Simulation summary

compound	symmetry	case	functional	remark	result	experimental value
(110)-oriented Heusler Co2ZrAl surface	-	-	r2SCAN meta-GGA	-	r²SCAN ΔE_ads(C) 1.099 eV; adsorption energy of CH3 calculated with the r²SCAN functional 0.21 eV; ΔE(C*) − ΔE(CH3*) computed with r2SCAN 0.89 eV	-
Cr2C	Pnnm	no spin	r2SCAN meta-GGA	-	E_form 0.1 eV per atom	-
Ba-Au-Zn compound Ba3Au3Zn2	Cmcm, #63	-	DFT (PBEsol)	-	E_form -0.5 eV per atom	-
SiS2	P21/c, #14	-	r2SCAN+rVV10	-	volume per atom 23 Å³ per atom	SiS2 (I-42d): volume = 21.34 Å³/atom (diffraction)
LaCCl	C2/m	-	r2SCAN meta-GGA	-	volume per atom 24 Å³ per atom	-
TiW2Re	Immm	(015) surface	r2SCAN meta-GGA	-	γ_surf 3.6 J m⁻²	-
Mn-Pb compound Mn11Pb8	Pnma, #62	-	r2SCAN meta-GGA	-	volume per atom 21 Å³ per atom	-
beta-CsBiS2	-	-	DD-RSH-CAM with spin-orbit coupling	-	computed bandgap difference (lowest direct − fundamental, DD-RSH-CAM) 0.19 eV	-
copper magnesium scandium oxide (Cu18MgSc17O36)	P-3m1, #164	-	r2SCANh	-	net magnetization 0.0 μB per atom	-
Zn2SiO4	R-3, #148	Mn_{Si} center	r2SCAN, against HSE06's band edges	-	donor transition level below the conduction band minimum 2.41 eV; acceptor ionization energy ΔEA from the valence band edge 3.46 eV; distance of the deepest charge transition level from the closer band edge 2.41 eV; defect PL peak position 1.36 eV; classical capture barrier 0.44 eV	-
PrNi2Sb2	P4/nmm	-	RPBE	−1.97 eV on another face	adsorption energy of atomic chlorine at the GGA-RPBE level -1.52 eV	-
lithium strontium phosphide (Li4SrP2)	R-3m, #166	-	r2SCAN+rVV10	-	computed bandgap 1.4 eV	-
Ca7Sn4VSe16	C2/m	-	HSEsol	-	maximum local magnetic moment 2.47 μB; magnetization 0.00 T	-
Ca4ZnO5	I4	-	r2SCAN+U, scaled to measurement	-	Mn²⁺ luminescence energy from r2SCAN+U 1.82 eV	-
(011)-oriented MnP-type RhSi surface	-	-	RPBE	-	adsorption energy of atomic hydrogen at the GGA-RPBE level -0.16 eV; adsorption energy of atomic oxygen at the GGA-RPBE level 0.44 eV; RPBE adsorption energy difference E_ads(H) − E_ads(O) -0.60 eV	-
tantalum niobium oxide (TaNb2O6)	P21/c, #14	-	r2SCAN meta-GGA	-	theoretical density 7.30 g/cm3; E_compound − E_competing phases 38 meV per atom; crystal binding energy relative to isolated atoms 7.02 eV per atom	-
YBi7Ge6O24	R3, #146	-	r2SCANh	-	E_form -1.8 eV per atom	-
wurtzite ZnO	P63mc	(11-20) surface	r2SCAN+rVV10	-	VBM depth below vacuum (semi-local functional) 6.21 eV; CBM depth below vacuum (semi-local functional) 5.02 eV	electron affinity = 4.38 eV ((11-20) face); ZnO (P63mc): ionisation energy = 7.47 eV
gadolinium chromium boride (GdCrB4)	Pbam, #55	-	HSE06 hybrid DFT	-	computed bandgap 0.0 eV	-
mitrofanovite Pt3Te4	-	-	r2SCAN+rVV10	-	equilibrium crystal shape (ECS) elongation 1; flatness of the equilibrium crystal shape 2.82; relative area of the most exposed facet family in the Wulff construction 51 %; area-averaged γ of the equilibrium crystal shape (ECS) 0.61 J m⁻²; energy of formation of a 5 nm nanocrystal -0.269 eV per atom; sphericity Ψ of the equilibrium particle shape 0.78	-
Sr-Pd-Zn compound SrPd2Zn3	P6/mmm, #191	-	MS2	-	theoretical density 7.66 g/cm3; density of states at the Fermi level 0.43 per eV per atom	-
copper mercury aluminum selenide (CuHg2AlSe4)	I-42m, #121	(102) surface, against: water	r2SCAN+rVV10	-	VBM depth below vacuum (semi-local functional) 5.35 eV; CBM depth below vacuum (semi-local functional) 5.15 eV	-
Sc-Ti-Ni compound Sc3TiNi4	P4/mmm, #123	(110) surface	the study of adsorption in HSE06 (starting from r2SCAN's structures)	-	E_ads(O) from HSE06 -2.474 eV	-
Mg-Rh-Ir compound MgRh2Ir	Imm2, #44	-	r2SCAN meta-GGA	-	bulk elastic modulus 224 GPa	-
Sc2CoIn	Fm-3m	(110) surface	r2SCAN meta-GGA	on (110), O next to Sc, H to Co and Sc	DFT-r2SCAN energy of side-by-side H2O dissociation products -3.87 eV	-
Y-Zr-Ru compound YZr4Ru5	P4/mmm, #123	(110) surface	r2SCAN meta-GGA	-	γ_surf 2.2 J m⁻²	-
NiSn15Te16	R3m	-	r2SCAN+rVV10	-	bulk elastic modulus 34 GPa	-
LuAg16Ga7Al8S32	I-4, #82	-	r2SCANh	-	volume per atom 22 Å³ per atom	-
In3S4	R-3m	-	r2SCAN+rVV10	-	elastic shear modulus 21 GPa; modulus of elasticity 55 GPa	-
Ti-Ta-Ru compound TiTaRu2	Fm-3m, #225	-	r2SCAN meta-GGA	-	net magnetization 0.0 μB per atom	-
magnesium hafnium oxide (MgHfO3)	R3c, #161	-	r2SCAN+rVV10	-	bulk elastic modulus 174 GPa	-
Ca-Ga compound CaGa2	P63/mmc, #194	(10-12) surface	r2SCAN meta-GGA	-	γ_surf 0.9 J m⁻²	-